Computed values

NbV3O8 (space group Cmmm) was studied in r²SCAN+U, where its shear modulus of elasticity equals 117 GPa and its Young's modulus equals 301 GPa.
Ca2Al2Sn2O9 (space group Pbcn) was studied in DFT-r2SCAN, where its shear modulus of elasticity equals 67 GPa and its Young's modulus equals 173 GPa.
Within DFT-r2SCAN, YThCo4B4 (space group P4/mmm) is found to have a shear modulus of elasticity of 114 GPa and a Young's modulus of 279 GPa.
Within DFT-r2SCAN, CaSmMgNbO6 (space group Pc) is found to have a shear modulus of elasticity of 85 GPa and a Young's modulus of 216 GPa.
Within DFT-r2SCAN, Bi2FeTe4 (space group Pnma) is found to have a shear modulus of elasticity of 13 GPa and a Young's modulus of 34 GPa.
Within DFT-r2SCAN, RhCu2Ga7 (space group P4/mnc) is found to have a shear modulus of elasticity of 48 GPa and a Young's modulus of 126 GPa.
PbBi2S4 (space group Pnma) was studied in r²SCAN+rVV10, where its shear modulus of elasticity equals 22 GPa and its Young's modulus equals 55 GPa.
LaLuAl4 (space group R-3m) was studied in r²SCAN+rVV10, where its shear modulus of elasticity equals 59 GPa and its Young's modulus equals 142 GPa.
In the lab, ZnS (zincblende, F-43m) shows a Young's modulus of 75 GPa. In the lab, ZnS (β, F-43m) shows a shear modulus of 31.2 GPa. ZnS (space group R3m) was studied in DFT-r2SCAN, where its shear modulus of elasticity equals 36 GPa and its Young's modulus equals 93 GPa.
Ga7AlAs8 (space group F-43m) was studied in DFT-r2SCAN, where its shear modulus of elasticity equals 47 GPa and its Young's modulus equals 117 GPa.
Within DFT-r2SCAN, Mn2Co3Al (space group Cmmm) is found to have a shear modulus of elasticity of 124 GPa and a Young's modulus of 308 GPa.
Within r²SCAN+U, double perovskite Pr2NiMnO6 is found to have a shear modulus of elasticity of 84 GPa and a Young's modulus of 217 GPa.
Within DFT-r2SCAN, Sc3ZrO (space group C2/m) is found to have a shear modulus of elasticity of 38 GPa and a Young's modulus of 99 GPa.
YZr4N5 (space group I4/m) was studied in DFT-r2SCAN, where its shear modulus of elasticity equals 158 GPa and its Young's modulus equals 390 GPa.
Within r²SCAN+U, β′-LiNiPO4 is found to have a shear modulus of elasticity of 72 GPa and a Young's modulus of 183 GPa.
Experiment gives AlSb (F-43m) a shear modulus of 31.9 GPa. Experiment gives AlSb (zincblende, F-43m) a Young's modulus of 79.4 GPa (isotropic polycrystal average). AlSb (space group P63/mmc) was studied in r²SCAN+rVV10, where its shear modulus of elasticity equals 25 GPa and its Young's modulus equals 67 GPa.